DFT results

ordered Mg0.5Zn0.5O [R3m], at a pressure of 4 GPa; rSCAN; theoretical bandgap energy: 2.29 eV [measured: Mg0.5Zn0.5O (alloy, P63mc): band gap = 4.5 eV (film)]
MnFe7 [P2/m]; PET-OMat-S (machine-learned potential); atomic volume: 11.3 Å³/atom